Simulation summary

formula & symmetry & functional & result & observed \\
\hline
NaCl-type CdSe & - & PBE & Voigt-Reuss-Hill Poisson ratio ν_VRH 0.307; polycrystalline P-wave velocity 3.792 km s⁻¹; polycrystalline transverse sound velocity 2.001 km s⁻¹; Debye temperature (elastic) 231.8 K & CdSe (P63mc): Poisson's ratio 0.37, longitudinal speed of sound 3.86 km/s (300 K), transverse speed of sound 1.59 km/s, Debye temperature 180 K \\
diamond cubic Si & Fd-3m & PBE & Voigt-Reuss-Hill Poisson ratio ν_VRH 0.204; Vickers hardness H_V from an empirical formula 9.706 GPa; polycrystalline P-wave velocity 8.702 km s⁻¹; polycrystalline transverse sound velocity 5.306 km s⁻¹; Debye temperature (elastic) 638.2 K & Poisson's ratio 0.28 (298 K), microindentation hardness 11.27 GPa, longitudinal speed of sound 9101 m/s, transverse speed of sound 5.344 km/s (cubic, 0 K), Debye temperature 640 K \\
zinc-blende GaP & F-43m & PBEsol & Voigt-Reuss-Hill Poisson ratio ν_VRH 0.240; Vickers hardness H_V from an empirical formula 8.036 GPa; polycrystalline P-wave velocity 6.113 km s⁻¹; polycrystalline transverse sound velocity 3.576 km s⁻¹; Debye temperature (elastic) 434.3 K & Poisson's ratio 0.31 (single crystal), Knoop hardness 8.34 GPa, longitudinal speed of sound 6.32 km/s (298 K), transverse speed of sound 3.75 km/s, Debye temperature 445 K (zincblende) \\
NaCl-type SnSb & - & r²SCAN+rVV10 & Voigt-Reuss-Hill Poisson ratio ν_VRH 0.281; polycrystalline P-wave velocity 3.839 km s⁻¹; polycrystalline transverse sound velocity 2.117 km s⁻¹; Debye temperature (elastic) 229.8 K & SnSb (rhombohedral, incommensurately modulated superlattice, R-3m): Debye temperature 208 K (calorimetric, specific heat) \\